Simulation summary

crystal; symmetry; system; functional; remark; result; experiment
GaAl4N5 (gallium aluminum nitride); I4/m; uniaxial strain ε = +1% along [001]; GW (G0W0@r2SCAN); -; calculated smallest direct gap 5.573 eV; -
Ga2AlP3; I-4m2; +1.5% biaxial strain in the (001) plane; WC; -; "energy relative to the unstrained cell 3.734 meV/atom; mean in-plane stress, positive in tension 1.910 GPa"; -
Mg1 O1 Sr1 Te1; P63mc; -; vdW-DF2; -; calculated smallest direct gap 2.094 eV; -
MnRhPtIn intermetallic; F-43m; -; DFT-PBEsol; -; calculated band gap 0.00 eV; -
Al1 Si1 Te3; C2/m; -; DFT (LDA); -; calculated band gap 1.01 eV; -
HgCd3O4 (mercury cadmium oxide); Pmmm; uniaxial strain ε = +3% along [010]; DFT (LDA); -; volume 13.1 Å³ per atom; -
C2 Si1 Zr1; P3m1; -; DFT-PBEsol; -; lowest optical phonon at the zone centre (negative if imaginary) 166.4 cm⁻¹; -
Pt2Te (platinum telluride); P63/mmc; -; DFT-HSE06; -; density of states within about 0.2 eV of the Fermi level 0.402 states/eV per atom; -
K3ZnF6 (potassium zinc fluoride); P-1; biaxial ε_∥ = -3%, (001) plane; DFT-PBEsol; doubtful: a missing or small moment may come from starting with too little spin, or none; calculated band gap 0.00 eV; -
Li2InGaSe4 (lithium indium gallium selenide); I-4; -; DFT-r2SCAN; without LO-TO splitting; highest zone-center phonon frequency 351 cm⁻¹; -
zinc-blende GaP; F-43m; -; DD-RSH-CAM; -; calculated band gap 2.23 eV; band gap = 2.2 eV (zincblende, 300 K)
ZrNbGaC (zirconium niobium gallium carbide); P63mc; -; DFT-HSE06; -; calculated band gap 0.00 eV; -
GaSb; P42/mnm; -; HISS; without LO-TO splitting; highest zone-center phonon frequency 246 cm⁻¹; GaSb (F-43m): highest zone-centre phonon = 226 cm⁻¹ (by Raman scattering, on a bulk sample)
ScCu4In; F-43m; -; MS-PBEl; -; calculated band gap 0.00 eV; -
MoRu2Ni intermetallic; P4/mmm; -; DFT-r2SCAN; -; "density of states within about 0.2 eV of the Fermi level 0.607 states/eV per atom; mean Fermi velocity 4.928 10⁵ m/s"; -
Al2 Ge1 N4 Zn1; I-42m; -; vdW-DF2; -; lowest optical phonon at the zone centre (negative if imaginary) 185.2 cm⁻¹; -